tetragonal NaMgSb in P4/nmm by PET-MAD-S 1.6 (machine-learned potential) -> elastic tensor component C44 24.44 GPa, ν (Hill average) 0.188, longitudinal sound velocity v_l (polycrystalline) 4.158 km/s, speed of sound (shear waves, polycrystal) 2.578 km/s, θ_D from elastic constants 281.3 K
rock-salt germanium monoselenide in Fm-3m by LDA -> average volume per atom 21 Å^3/atom; vs experiment: GeSe (Pnma): volume 22.57 Å³/atom (diffraction)